Calculated properties

## rhombohedral NaNCO in R3m
mBJ results
m_h* (harmonic average over directions): 3.617 m₀

## orthorhombic IrY₃ in Cmcm
N12 results
remark: doubtful: the average over energy may be far from the value at the Fermi level itself, and can even change the other way
DOS within ~0.2 eV of E_F: 1.311 states/eV per atom

## 2H-NbS₂, +1% strain applied along the [112̄0] axis
optB88-vdW results
DOS within ~0.2 eV of E_F: 0.953 states/eV per atom
strain energy: 0.900 meV per atom
uniaxial normal stress (compression negative): 1.464 GPa

## tetragonal GaNa₂H₅ in P4/mmm, fixed Na₂AlH₅ cell
GGA-PBEsol results
calculated E_g (direct): 0.520 eV

## Tl2O6BrCl in R3m
GGA-PBEsol results
isotropic shear modulus μ (Hill approximation): 9.85 GPa
Hill Young's modulus E_H: 25.16 GPa
elastic stiffness constant C11: 43.68 GPa
elastic stiffness constant C12: 18.26 GPa
elastic stiffness constant C13: 13.04 GPa

## trigonal Al₄Ga₂As₅P in P3m1
r²SCAN results
calculated band gap: 1.5 eV

## rhombohedral GaY₂Sc₂N₅ in R3̄m
r2SCAN+rVV10 results
m_e*: 0.30 m₀

## Ba2FePbO6 in Fm-3m
LDA results
remark: not the ground state
net magnetic moment μ: 0.4 μB/atom

## cubic Sc₄PbBaO₈ in F4̄3m
HSE results
calculated E_g (direct): 4.046 eV

## ScHfTaO6 in P-31c
LDA+U results
m_e*: 1.11 m₀

## orthorhombic Ni₃Cr₃Ca₂SrP₆ in F222
CHGNet 0.3.0 (machine-learned potential) results
atomic volume: 17 Å³ per atom

## Y4SnSbS2 in P2/m
HSE results
calculated band gap: 0.0 eV

## orthorhombic Ga₃Nb₂Ti in Cmmm
GGA-PBEsol results
remark: without LO-TO splitting
highest-frequency Γ mode without LO–TO splitting: 275 1/cm

## NiAg3 in P63/mmc
SevenNet-l3i5 (machine-learned potential) results
atomic volume: 16 Å³ per atom

## tetragonal HfY₂N₂S₂ in I4/mmm
RPA@r2SCAN results
remark: doubtful: it includes the strain energy of another functional's geometry
formation energy per atom: -2.0 eV per atom

## monoclinic Fe₂Mn₂Sc₄Si₃Ge in Pm, under biaxial strain of -3% in the (010) plane
HSE results
calculated band gap: 0.0 eV

## tetragonal Al₅Cu₂Ni₂Rh in P4mm
OFR2 results
DOS within ~0.2 eV of E_F: 0.348 states/eV per atom

## Zr5Zn2Al in I4/mmm
r²SCAN results
formation energy per atom: -0.3 eV per atom

## orthorhombic Al₄Co₅Ti₃ in Pmm2
BEEF-vdW results
calculated band gap: 0.0 eV

## PtCu5Ti4 in P3m1
GAM results
remark: doubtful: it includes the strain energy of another functional's geometry
formation energy per atom: 0.1 eV per atom

## tetragonal AlNi₈ in I4/mmm
GGA-PBEsol results
remark: without LO-TO splitting
highest-frequency Γ mode without LO–TO splitting: 345 1/cm

## tetragonal Co₂KSe₂ in I4/mmm
r²SCAN results
remark: doubtful: it relaxed to a cell whose proportions differ from the given one's by over 8%
DOS within ~0.2 eV of E_F: 0.511 states/eV per atom
spin polarisation near the Fermi level: -65.08 %
maximum spin magnetic moment on a single atom: 2.224 Bohr magnetons
m_L (most magnetic element): 0.094 Bohr magnetons
experimental value: ordered moment 0.6 μB (for Co, powder neutron diffraction)

## Al3GaP4S12Se4 in P1, +1% biaxial strain in the (001) plane
r²SCAN results
cell parameter a: 8.107 Å
unit-cell parameter b: 8.937 Å
unit-cell parameter c: 9.901 Å
mass per unit volume: 2.808 g/cm^3
avg. NN distance r_NN: 2.117 Å
distance from aluminum to the closest atom in its first coordination shell: 2.274 Å

## orthorhombic CuC₂N₃ in Pnma, P = 12 GPa
GGA-PBEsol results
remark: doubtful
m_h* (harmonic average over directions): 1.704 m₀

## monoclinic Ga₄AuAgPt₂ in Pm, under biaxial strain of +2% in the (010) plane
HSE results
atomic volume: 17 Å³ per atom

## orthorhombic GaSc₂Sb in Cmcm
r²SCAN results
atomic volume: 23 Å³ per atom

## CoPdNi3 in Imm2, +2.4% uniaxial strain along [001]
GGA-PBEsol results
DOS within ~0.2 eV of E_F: 1.393 states/eV per atom
spin polarisation near the Fermi level: -76.76 %
maximum spin magnetic moment on a single atom: 1.807 Bohr magnetons
strain energy: 3.988 meV per atom
uniaxial normal stress (compression negative): 4.507 GPa

## trigonal K₆OSe₂ in P3̄m1, [11̄00]–[0001] shear strain: +3%
DSH results
onset of the high-absorption region (α ≥ 10/μm): 4.688 eV
optical reflectance for 589 nm light: 8.232 %
refractive index at 589 nm: 1.805
absorption index k at 589 nm: 0.000
refractive index at 193 nm: 2.574
absorption index k at 193 nm: 0.514

## monoclinic TaPt₂S₆ in C2/m, fixed Zr₂TaS₆ cell
HSE results
DOS within ~0.2 eV of E_F: 0.333 states/eV per atom

## hexagonal SrHOBr in P6₃mc
GGA-PBEsol results
atomic volume: 20 Å³ per atom

## orthorhombic BiPTe in Pnma
GGA-PBEsol results
DOS within ~0.4 eV of E_F: 0.246 states/eV per atom
isotropic shear modulus μ (Hill approximation): 20.64 GPa
Hill Young's modulus E_H: 52.53 GPa
ν (Hill average): 0.272
longitudinal acoustic velocity (polycrystalline average): 2.961 km s⁻¹
shear sound speed (polycrystalline): 1.656 km s⁻¹

## Cu7AgIn in Imm2
MACE-MPA-0 (machine-learned potential) results
bulk modulus B: 112 GPa